Compound, Symmetry, System, Theory, Remark, Result, observed
Laves phase Bi2Cs, -, "neutral vacant Cs site (Va_Cs), 24-atom cell", DFT (r2SCAN), -, average displacement of first-nearest-neighbor atoms away from the defect site -0.109 Å; largest host-atom relaxation distance 0.150 Å, -
Ga2Se3, R-3c, "(0001) surface, 8.8 Å film", PET-OMAD-S (machine-learned potential), -, surface energy per unit area -0.05 J/m2, -
trigonal ordered Cd0.5Zn0.5O, "P3m1, trigonal", "(11-20)-oriented surface, 6.9 Å film", PBE+D4, doubtful: it includes the strain energy of another functional's geometry, surface energy per unit area 0.86 J/m2, -
orthorhombic Si2Ta, "Fddd, orthorhombic", "substitutional Zr impurity at the Ta site (Zr_Ta), 25% Zr", DFT-PBE, -, "length of lattice vector a 4.879 Å; b-axis lattice constant 8.515 Å; unit cell dimension c 8.751 Å; ⟨dNN⟩ (dopant site, 14-fold coordination) 2.914 Å; volumetric strain based on volume per atom 2.495 %", -
ZrCo2, Fd-3m, -, DFT (LDA), -, DOS near EF (about ±0.4 eV) 1.225 states/eV per atom, -
Sb2Se3, Pnma, "sheet, 1 layer", PBE+D3, -, ionization potential 5.32 eV, "Sb2Se3 (orthorhombic, Pbnm setting, Pnma): ionisation energy = 5.13 eV ((100) face, XPS valence band edge and secondary electron cut-off)"
orthorhombic AlAs3GaIn, "Imm2, orthorhombic", "(010)-oriented surface, 4.2 Å film", RPBE, -, calculated Eg 1.40 eV, -
monoclinic N3TaW2, "Pm, monoclinic", -, WC, -, DOS near EF (about ±0.4 eV) 0.461 states/eV per atom, -
ZrTaC2, R-3m, "neutral C vacancy, 28-atom cell, from the pure elements", DFT-PBE, -, formation enthalpy 0.74 eV, -
δ-TiH2, Fm-3m, -, DFT-PBEsol, -, DOS near EF (about ±0.4 eV) 0.468 states/eV per atom, -
rhombohedral I6MnTi, "R3, rhombohedral", -, rev-vdW-DF2, -, length of lattice vector a 6.999 Å; unit cell dimension c 19.67 Å; volumetric mass density 5.159 g/cm3; average nearest-neighbor distance ⟨dNN⟩ 2.771 Å; average interlayer distance d 6.558 Å, -
trigonal Ga2InN3, "P3m1, trigonal", -, DFT (LDA), -, calculated largest gap near EF 0.533 eV; calculated electronic gap between occupied and empty levels 0.533 eV, -
YScInN3, Imm2, -, PET-MAD-S 1.6 (machine-learned potential), -, frequency of the lowest Γ-point optical mode (negative values denote imaginary frequencies) 127.9 1/cm, -
Ta2N, P-3m1, "(10-10) surface, 5.4 Å film", DFT-PBE, -, work function Φ 4.07 eV, -
monoclinic GeN4SiSn, "Pm, monoclinic", -, DFT-PBE, -, length of lattice vector a 8.203 Å; b-axis lattice constant 3.146 Å; unit cell dimension c 8.267 Å, -
triclinic AuCoH4O4, "P-1, triclinic", -, rVV10, -, length of lattice vector a 2.859 Å; b-axis lattice constant 5.468 Å; unit cell dimension c 7.084 Å; volumetric mass density 5.389 g/cm3; average nearest-neighbor distance ⟨dNN⟩ 1.189 Å; average interlayer distance d 4.905 Å, -
rutile HfO2, -, "(001)-oriented surface, 14.6 Å film", SevenNet-0 (machine-learned potential), -, surface energy per unit area 1.80 J/m2, -
BaCo2As2, I4/mmm, "(101) surface, 3.7 Å film", r2SCAN+rVV10, doubtful, highest spin magnetic moment among all atomic sites 1.475 μ_B, -
tetragonal ordered Hf0.5Zr0.5SiO4, "I-4m2, tetragonal", "neutral vacant O site (Va_O) (site 2 of 2), 36-atom cell", HSE06@PBE, -, calculated largest gap near EF 4.350 eV; calculated electronic gap between occupied and empty levels 4.350 eV, -
orthorhombic B4CoMn, "Pmm2, orthorhombic", "(110)-oriented surface, 9.4 Å film", DFT-PBEsol, doubtful, DOS near EF (about ±0.2 eV) 0.391 states/eV per atom, -
tetragonal B2LaRh6Y, "P4/mmm, tetragonal", -, r2SCAN+rVV10, doubtful, DOS near EF (about ±0.4 eV) 0.531 states/eV per atom, -
rhombohedral ordered Si0.5Ge0.25Sn0.25, "R3m, rhombohedral", "(11-20)-oriented surface, 8.3 Å film, hydrogen-capped", hybrid DFT (HSE06), -, ionization potential 4.92 eV, -
monoclinic Cu2MgO4Ti, "C2/m, monoclinic", -, DFT-PBE, -, "calculated direct gap Eg,dir 0.882 eV", -
FeB-type BTi, -, "neutral H interstitial (H_i), 32-atom cell", DFT-PBEsol, -, DOS near EF (about ±0.4 eV) 0.494 states/eV per atom, -
rhombohedral GaLiTe2, "R3m, rhombohedral", "neutral vacant Te site (Va_Te) (next to 1 Ga and 3 Li), 28-atom cell, from the pure elements", MACE-MPA-0 (machine-learned potential), -, formation enthalpy 0.94 eV, -
monoclinic As2NiRhSe6, "C2, monoclinic", -, DFT (LDA), -, calculated Eg 0.00 eV, -
Hf2ZrCN2, Imm2, "(010) surface, 6.8 Å film", SevenNet-0 (machine-learned potential), -, surface energy per unit area 1.42 J/m2, -
TiWRh2, P4/mmm, "(110) surface, 3.9 Å film", rev-vdW-DF2, doubtful: it includes the strain energy of another functional's geometry, surface energy per unit area 2.57 J/m2, -
Sr2F3Cl, R3m, -, PBE+D3(BJ), doubtful, harmonic mean of the directional hole effective masses 2.857 m_0, -
Pd, Fm-3m, "(111) surface, 4.5 Å film", WC, doubtful: it includes the strain energy of another functional's geometry, surface energy per unit area 1.63 J/m2, "Pd (fcc, Fm-3m): mean surface energy = 2.1 J/m²"
rhombohedral InKS2, "R-3m, rhombohedral", "(11-20)-oriented surface, 5.8 Å film", DFT (r2SCAN), -, ionization potential 4.76 eV, -
orthorhombic ordered Hf0.75Zr0.25O2, "Amm2, orthorhombic", "neutral vacant O site (Va_O) (site 4 of 6), 24-atom cell", DFT-PBE, -, largest host-atom relaxation distance 0.162 Å, -